Simulation summary

GW (G0W0 from PBE) run on Al₃GaN₄ [P4̄m2] finished: calculated Eg = 4.54 eV [experiment: Al3GaN4 (alloy, P63mc): band gap 5.2 eV (film, doped, 295 K, photoluminescence)]
GW (G0W0 from PBEsol) run on TiPbO₃ [P4mm] finished: calculated Eg = 3.54 eV
HSE06@PBE run on Ba3SrTe4 [Pm-3m], +1% uniaxial strain along [110] finished: calculated direct gap Eg,dir = 2.162 eV
TPSS run on HfSiC₂ [Cm] finished: hole effective mass (harmonic mean over directions) = 1.132 m_0
DFT (PBEsol) run on Hf₂TaBa₃O₉ [P4/mmm] (remark: doubtful) finished: N(E) within ~0.4 eV of EF = 0.148 states/eV per atom
PBE+D3(BJ) run on Al₃GaAu₂ [Pmmm], lattice fixed to that of Cu₂GaAl₃ finished: N(E) within ~0.2 eV of EF = 0.280 states/eV per atom
DFT (PBEsol) run on bct Sn [I4/mmm] finished: θD from the mean sound velocity = 147.4 K [experiment: Sn (phase not stated): Debye temperature 200 K (low-temperature limit)]
r2SCAN+D3(BJ) run on Sn₂GeSiO₈ [P2/m] finished: bulk modulus B = 248 GPa
HSE06@PBE run on Sn₃SiC₄ [P4̄3m], +1.5% (001) biaxial strain finished: calculated Eg = 2.17 eV
optB88-vdW run on cubic CoSrO₃, -1.6% (001) biaxial strain finished: net spin moment = 0.51 μ_B/atom [experiment: unstrained CoSrO3 (cubic perovskite, Pm-3m): saturation moment per atom 0.5 μB]
r2SCAN+rVV10 run on TaNb₃As₂Bi₂ [Cm] (remark: doubtful: it includes the strain energy of another functional's geometry) finished: formation energy = -0.23 eV/atom
MACE-MPA-0 (machine-learned potential) run on Zn₃Mg₂O₅ [R3m] finished: C44 = 38.02 GPa
DFT-LDA run on AlTi₃HfN₃ [P3̄m1] finished: cell volume per atom = 11.4 Å3/atom
DFT (PBEsol) run on In₆Ag₄K [P6̄m2] finished: N(E) within ~0.4 eV of EF = 0.320 states/eV per atom
DFT (PBE) run on Cu₄LiPAs₂ [P4/mmm], external pressure of 12 GPa finished: calculated Eg = 0.00 eV
PET-OMat-S (machine-learned potential) run on Cd7ZnS4Te4 [R3m], +1% uniaxial strain along [0001] finished: cell volume per atom = 30.3 Å3/atom
MACE-MPA-0 (machine-learned potential) run on Al₃GaMg₂O₈ [C2/m], -0.8% (100) biaxial strain finished: strain energy = 1.249 meV atom⁻¹, half-trace of the in-plane stress tensor (compression negative) = -2.557 GPa
DFT (PBE) run on HfSeN₂S [I4̄m2] finished: cell volume per atom = 16.0 Å3/atom
DFT (PBE) run on 3C-SiC [F-43m] finished: calculated direct gap Eg,dir = 4.522 eV [experiment: smallest direct gap 6.0 eV (3C, 298 K)]
SCAN run on MoWTi₂Si₄ [Pm], +1% (001) biaxial strain finished: N(E) within ~0.2 eV of EF = 0.418 states/eV per atom
DFT-LDA run on HfGeO4 [I-4m2] finished: hole effective mass (harmonic mean over directions) = 3.711 m_0, arithmetic mean of the Voigt and Reuss shear moduli = 61.98 GPa, VRH Young's modulus = 168.6 GPa, C11 = 356.0 GPa, C12 = 110.2 GPa
DFT (PBEsol) run on InNaSe₂ [R3̄m] finished: a = 3.972 Å, unit-cell parameter c = 20.90 Å, mass density = 5.158 g/cc, average distance from each atom to its closest neighbor = 2.823 Å, shortest center-to-vertex distance in the Na coordination polyhedron = 3.007 Å, largest Na–ligand distance in the first coordination shell = 3.007 Å [experiment: a = 3.972, c = 20.89 Å (powder, X-ray diffraction)]
PET-MAD-S 1.6 (machine-learned potential) run on GaV₂O₄ [Fd3̄m], -1% (110) biaxial strain finished: cell volume per atom = 10.0 Å3/atom
r2SCAN meta-GGA run on HgCdTe₂ [Cm], Cm site ordering, fraction of unlike pairs = 56% finished: configurational energy relative to the ordered Cm structure containing 39% unlike pairs = 0.949 meV atom⁻¹
B3LYP run on GaIn₃P₄ [P4̄3m], lattice fixed to that of In₃GaAs₄ finished: calculated Eg = 0.95 eV [experiment: In0.75Ga0.25P (P63mc): band gap 1.6 eV (nanostructure, 10 K, photoluminescence assigned to band-to-band emission)]
DFT (PBEsol) run on TiWO₄ [Cmmm] finished: N(E) within ~0.2 eV of EF = 0.583 states/eV per atom
DFT (PBE) run on GaIn₃Sb₄ [P4̄3m] finished: bulk modulus B = 38 GPa
PBE+U run on Mg2CdZnO4 [P3m1] (remark: doubtful) finished: average electronic part of the relative permittivity = 4.120
DFT (PBEsol) run on MnNi2Zn [Pmmm] finished: formation energy = -0.19 eV/atom
PET-OMat-S (machine-learned potential) run on AlNiRuTi [P4mm] finished: C44 = 78.61 GPa, polycrystalline Poisson's ratio ν (Hill average) = 0.288, longitudinal wave speed cL in a polycrystal = 6.405 km/s, transverse sound velocity vt of the polycrystalline aggregate = 3.497 km/s, θD from the mean sound velocity = 487.1 K
SCAN run on β-NaS [P6₃/mmc], (112̄0)-plane biaxial strain: +3%, cell clamped out of plane (remark: doubtful) finished: hole effective mass (harmonic mean over directions) = 1.075 m_0
PBE+D3(BJ) run on NaSb [F-43m] finished: N(E) within ~0.2 eV of EF = 1.797 states/eV per atom, mean carrier speed at the Fermi energy = 3.291 10⁵ m/s